Simulation summary

In3Pu (space group P4/mmm, No. 123) by r2SCAN+SOC (remark: not the ground state) -> calculated E_gap 0.00 eV
C28H20F4N6 (space group P2_1/m, No. 11), under 3 GPa by HISS -> calculated E_gap 0.25 eV [measured: C28H20F4N6 (P21/m) at ambient pressure: optical gap = 0.81 eV (optical charge-transfer band)]
LiIn3P2Te2 (space group P-4m2) by WC -> calculated E_gap 0.70 eV
Ge4SPoTe2 (space group Fmm2), +1.6% biaxial strain in the (001) plane by DFT (r2SCAN) -> calculated E_gap 0.33 eV